Computed values

Ba3Lu4O9 [R3] by PBEsol+D3(BJ) -> cell volume per atom 15.6 A^3/atom; vs lab value: volume = 16.24 Å³/atom (diffraction)
GeSi8C [R3m] by DFT-HSE06 -> cell volume per atom 18.4 A^3/atom
H (hydrogen) [P63/mmc] by rVV10 (remark: doubtful: two programs disagree under rVV10) -> cell volume per atom 10.9 A^3/atom
CaLaAuZn [F-43m] by DFT-PBEsol -> cell volume per atom 24.3 A^3/atom
Cd2Al [P-62m] by DFT-PBEsol -> cell volume per atom 20.3 A^3/atom
Ca2PtIn [P4/mmm] by rev-vdW-DF2 -> cell volume per atom 24.4 A^3/atom
MgCdAg2Sc2Te6 [P1] by MS0 -> cell volume per atom 34.0 A^3/atom
Ga3SbN3As [P3m1] by DFT-r2SCAN -> cell volume per atom 15.9 A^3/atom
InGa3P3As [Amm2], +1% uniaxial strain along [001] by DFT-PBEsol -> cell volume per atom 22.1 A^3/atom
RbLi2Sb [R-3m] by HSE12 -> cell volume per atom 29.8 A^3/atom
Ga2AsSb [R-3m] by DFT-r2SCAN -> cell volume per atom 21.2 A^3/atom
CsRbCd2As2 [P-3m1] by DFT-HSE06 -> cell volume per atom 34.1 A^3/atom